Calculated properties

TaPt2 in No. 71
functional: r2SCAN
atomic volume: 15.8 Å^3/atom
expt.: TaPt2 (Cmcm): volume = 15.90 Å³/atom (diffraction)

Ca3SiO in No. 74, uniaxial strain ∥ [100]: -1%
functional: evGW@r2SCAN
theoretical min. direct gap: 0.926 eV
expt.: unstrained Ca3SiO (Imma): band gap = 0.87 eV (powder, diffuse reflectance)

Cu2MnSiS3Se in Cm, at 7.5 GPa
functional: r2SCAN0
theoretical bandgap: 3.32 eV

Ga2AlB2N5 in No. 44
functional: HSE06
theoretical min. direct gap: 4.210 eV
median photon energy of the optical transitions: 10.62 eV